First-principles data

bismuth monotelluride (Fm-3m) by PW91 → near-Fermi-level density of states (DOS, window half-width ≈ 0.2 eV) 0.804 states/eV per atom, ⟨vF⟩ 11.74 10⁵ m/s
AlInPAs (P3m1), +3% uniaxial strain parallel to [11-20] by HSE06@PBE → calculated lowest direct bandgap 1.155 eV
Sn2Co3Mn3 (Amm2) by GGA-PBE → average volume per atom 13.8 Å3/atom
CuTiAs (P63/mmc) by GGA-PBE → near-Fermi-level density of states (DOS, window half-width ≈ 0.2 eV) 0.481 states/eV per atom
ordered MgS0.75Te0.25 (P3m1) by GGA-PBEsol → elastic constant C13 37.95 GPa, elastic constant C33 66.42 GPa, elastic constant C44 13.59 GPa, Poisson's ratio (Hill) 0.363, longitudinal sound speed in the polycrystalline material 5.120 km/s, polycrystalline transverse sound velocity 2.372 km/s
Au8TeS3Se4 (P3m1) by r²SCAN+D3(BJ) → calculated density 9.181 g cm⁻³, average distance from each atom to its closest neighbor 2.460 angstrom, lattice parameter along the a axis 4.287 angstrom, lattice parameter c 24.04 angstrom, mean Au-site bond distance (CN = 4) 2.572 angstrom
ZnCdSi2O6 (R3) by HSE06+D3(BJ) → calculated bandgap 4.52 eV
ordered In0.375Al0.625Sb (Cm), biaxially strained by +3% in the (010) plane by GGA-PBEsol → strain-induced change in total energy 16.55 meV per atom, direction-averaged in-plane stress σip (positive for tension) 2.770 GPa
GaB3N3P (Pmm2) by PBE+D3(BJ) → average volume per atom 11.8 Å3/atom
AlW3C2 (P63/mmc) by GGA-PBE → average volume per atom 12.5 Å3/atom
tantalum pentoxide (I4/mmm), at 20 GPa by GGA-PBEsol → average volume per atom 16.0 Å3/atom; vs experiment: Ta2O5 (Pmmm) at ambient pressure: volume 12.73 Å³/atom (diffraction)
Zr2PbCaO6 (Amm2), at 16 GPa by HSE06@PBE → calculated bandgap 3.99 eV
HfSnO4 (I41/amd) by PBE0 → calculated lowest direct bandgap 4.792 eV
CdCrB3O7 (Cmme) by PBE+U → average volume per atom 9.0 Å3/atom
HfWO5 (Pm), -1% biaxial strain in the (001) plane by GGA-PBE → average volume per atom 13.8 Å3/atom
Sn3S2Se4, 2D sheet by HSE06 hybrid DFT (remark: doubtful) → electron affinity (EA) 5.06 eV
germanium carbide (Cm) by LAK (remark: doubtful: it includes the strain energy of another functional's geometry) → ΔHf 0.91 eV/atom
ordered Sb2S1.5Te1.5 (C2/m), at 3 GPa by PBE+D3(BJ) → average volume per atom 26.4 Å3/atom
CsCl-type tin antimonide by GGA-PBEsol → average volume per atom 26.0 Å3/atom; vs experiment: SnSb (Fm-3m): volume 28.79 Å³/atom (diffraction)
BiScBa2O6 (P4/mmm) by GGA-PBE → ΔHf -2.36 eV/atom
CuP2VSe6 (C2) by rev-vdW-DF2 (remark: doubtful: the average over energy may be far from the value at the Fermi level itself, and can even change the other way) → near-Fermi-level density of states (DOS, window half-width ≈ 0.2 eV) 0.484 states/eV per atom
NbP (I41md) by rev-vdW-DF2 → K0 190 GPa; vs experiment: bulk modulus 207 GPa (synchrotron XRD in a diamond anvil cell)
In5N2P3 (Imm2) by GGA-PBEsol → average volume per atom 20.8 Å3/atom
NiPtV2Si4 (Pm) by SCAN (remark: doubtful: it includes the strain energy of another functional's geometry) → ΔHf -0.42 eV/atom